Cd2SeSO8 in Amm2; MACE-MPA-0 (machine-learned potential) (remark: without LO-TO splitting); highest phonon wavenumber at q = 0 (without LO–TO splitting): 1088 cm^-1
ordered Mg<sub>0.5</sub>Zn<sub>0.5</sub>O in R3m, no. 160, under 12 GPa pressure; DFT-PBE (remark: without LO-TO splitting); highest phonon wavenumber at q = 0 (without LO–TO splitting): 592 cm^-1
cubic KTaO<sub>3</sub>, -2% (001) biaxial strain; PET-OMat-S (machine-learned potential) (remark: without LO-TO splitting); highest phonon wavenumber at q = 0 (without LO–TO splitting): 580 cm^-1 [lab value: unstrained KTaO3 (Pm-3m): highest zone-centre phonon = 546 cm⁻¹ (single crystal, 300 K, hyper-Raman scattering)]
BiSbSeTe<sub>2</sub>, sheet; PET-OMat-S (machine-learned potential) (remark: without LO-TO splitting); highest phonon wavenumber at q = 0 (without LO–TO splitting): 175 cm^-1
rock-salt ScN; SevenNet-0 (machine-learned potential) (remark: without LO-TO splitting); highest phonon wavenumber at q = 0 (without LO–TO splitting): 217 cm^-1 [lab value: ScN (Fm-3m): highest zone-centre phonon = 340.7 cm⁻¹ (film, spectroscopic ellipsometry)]
rock-salt NaF in Fm-3m, -2% uniaxial strain along [110]; vdW-DF-cx (remark: without LO-TO splitting); highest phonon wavenumber at q = 0 (without LO–TO splitting): 240 cm^-1 [lab value: unstrained NaF (Fm-3m): highest zone-centre phonon = 250.5 cm⁻¹]
wurtzite BP in P63mc; PET-OMat-S+D3(BJ) (machine-learned potential) (remark: without LO-TO splitting); highest phonon wavenumber at q = 0 (without LO–TO splitting): 819 cm^-1 [lab value: BP (zinc blende, F-43m): highest zone-centre phonon = 794 cm⁻¹ (300 K, Raman scattering)]
CoSe in P6<sub>3</sub>/mmc, no. 194, ε_[0001] = -3.6%, uniaxial; DFT (r2SCAN) (remark: without LO-TO splitting); highest phonon wavenumber at q = 0 (without LO–TO splitting): 265 cm^-1